Calculated properties

compound; symmetry; system; theory; remark; result; lab value
La2Zr2O7 (lanthanum zirconate); Fd-3m, cubic; -; DFT (r2SCAN); -; calculated band gap 4.6 eV; -
CeRu2Si2; I4/mmm, tetragonal; -; DFT (LDA); -; energy of formation -0.9 eV/atom; -
P2Se5 (phosphorus pentaselenide); P2_1/c, monoclinic; at the r2SCAN+rVV10 geometry; DD-r²SCANH with spin-orbit coupling; -; calculated band gap 2.2 eV; -
CaTe2O5; P21/c; -; r²SCANh; -; electronic permittivity 3.40; -
monoclinic cupric oxide; C2/c, monoclinic; -; HSE06+D3; -; energy of formation -0.6 eV/atom; formation enthalpy -157.3 kJ/mol (monoclinic)
face-centered cubic nickel; -; -; vdW-DF2; -; lattice constant a 3.614 Å; a = 3.524 Å (fcc)
BaMn2P2; I4/mmm; -; r²SCANh; -; spin moment of Mn 4.00 μB; ordered moment 4.2 μB (for Mn, give or take 0.1, at a low temperature)
HgCr2Se4; Fd-3m; -; DFT (LDA); -; energy of formation -0.3 eV/atom; -
B1 calcium telluride; -; -; PBE0; -; "isotropic shear modulus 25.6 GPa; isotropic Young's modulus 63.1 GPa; isotropic Poisson's ratio 0.233; elastic constant C11 88.0 GPa; elastic constant C12 15.0 GPa; elastic constant C13 15.0 GPa"; -
V2AlC MAX phase; P63/mmc; -; SCAN; -; volume 12 Å³/atom; -
BiCdO2Cl; P2_1/m, monoclinic; at the r2SCAN+rVV10 geometry; G0W0@r²SCAN, plus r²SCAN's shift by spin-orbit coupling; -; calculated band gap 4.6 eV; -
CsYCdSe3; Cmcm, orthorhombic; -; DFT (LDA); -; "lattice constant a 4.165 Å; lattice constant b 15.457 Å; lattice constant c 10.831 Å"; a = 4.239, b = 15.819, c = 11.064 Å (153 K, diffraction, on the paper's own axes)
Ba8Sn4S15; Pca2_1, orthorhombic; -; B3LYP; -; "lattice constant a 29.450 Å; lattice constant b 8.881 Å; lattice constant c 25.909 Å"; -
CsCuZrS3; Cmcm; on the r2SCAN structure; mTASK; -; calculated least direct gap 1.33 eV; band gap 1.42 eV (diffuse reflectance)
cubic FeV2O4; -; -; HSEsol; -; energy of formation -2.5 eV/atom; -
FeSb2O4; P4_2/mbc, tetragonal; -; rVV10; the same as without the splitting, since it is a metal in rVV10; highest phonon at Γ with LO-TO splitting 612 cm⁻¹; -
cubic barium titanate; -; -; AM05; -; bulk modulus 174 GPa; bulk modulus 200 GPa (cubic perovskite)
D019 Mg0.75Cd0.25; -; -; PBE+D3; -; "longitudinal speed of sound 4.62 km/s; transverse speed of sound 2.60 km/s; Debye temperature 313 K"; Debye temperature 290 K (calorimetric, low-temperature limit)
YFe3; R-3m; -; hybrid DFT (HSE06); -; "spin moment of Y 0.63 μB; spin moment of Fe 3.19 μB"; ordered moment 1.77 μB (polycrystal, for Fe, 2 K, mean over Fe sites)
C15 CsBi2; -; -; DFT (r2SCAN); -; lattice constant a 9.785 Å; a = 9.746 Å (C15)
Heusler Pd2HfIn; -; -; optB86b-vdW; -; energy of formation -0.7 eV/atom; -
rock-salt lithium bromide; Fm-3m, cubic; r²SCAN-relaxed geometry; TASK; -; calculated band gap 8.0 eV; band gap 7.6 eV (NaCl structure)
B2 HfCo; Pm-3m, cubic; -; DFT (r2SCAN); -; lattice constant a 3.164 Å; a = 3.164 Å (diffraction)
CsYHgSe3; Cmcm, orthorhombic; -; rVV10; -; "lattice constant a 4.304 Å; lattice constant b 15.874 Å; lattice constant c 11.187 Å"; a = 4.223, b = 15.839, c = 10.997 Å (153 K, diffraction, on the paper's own axes)